Simulation summary

formula; space group; system; method; remark; result; measured
monoclinic O11V2W2; No. 12; -; r2SCAN+U; -; bulk modulus 119 GPa; -
Ti5Sn3; P63/mcm; (11-22) surface; r²SCAN; -; surface energy 1.6 J/m²; -
(100)-oriented δ-tungstia surface; -; -; r²SCAN; -; surface energy 1.0 J/m²; -
cubic BeCl2 (beryllium dichloride); No. 198; -; PBE0; -; "electronic permittivity 2.79; lowest optical vibration at Γ 69 cm⁻¹; highest vibration at Γ, with the longitudinal shift 775 cm⁻¹"; -
cupromolybdite (Cu3Mo2O9); -; -; r2SCAN+U; -; "largest atomic moment 0.73 μB; magnetisation 0.00 T; lead of parallel spins over the best other order -10 meV per magnetic atom"; ordered moment 0.74 μB (for Cu, the largest of the copper sites' moments, at 1.6 K, by neutron diffraction, on a powder)
rhombohedral B4BaHf2O12Pb; No. 148; -; r²SCAN; -; magnetic moment 0.0 μB per atom; -
LuPd2Cu2; Cmmm; spin-orbit: if heavy; Ziman's formula (on r2SCAN's electron-phonon coupling, with PBEsol's spin-orbit correction); -; rise of the phonon-limited resistivity with temperature at 300 K in r2SCAN, with any correction for spin-orbit coupling 0.350 % per K; -
LaCr7O12; Im-3; -; r²SCAN; the magnetic order is undecided; "largest atomic moment 2.52 μB; magnetisation 0.87 T; lead of parallel spins over the best other order -2 meV per magnetic atom"; -
(221)-oriented cubic AuRa surface; No. 221; -; r²SCAN; -; surface energy 0.4 J/m²; -
monoclinic GaLuO7SbY; No. 15; -; HSE06; -; calculated least direct gap 4.99 eV; -
(001)-oriented monoclinic Cu2GeHgS3Te surface; No. 8; -; r2SCAN+rVV10; may be polar; surface energy 0.8 J/m²; -
rhombohedral B12Ta5Tm; No. 166; -; r2SCAN with the coupling to phonons; -; Sommerfeld coefficient γ in r2SCAN 16.47 mJ/(mol K²); -